{"formula": "AsPdSe", "sg": "P213, No. 198", "xc": "GGA-PBEsol", "atomic volume [Å³/atom]": 18.7, "experiment": "volume 18.87 Å³/atom (diffraction)"}
{"formula": "Sr2Fe3O3S2", "sg": "Pbam", "xc": "GGA-PBEsol", "atomic volume [Å³/atom]": 14.1}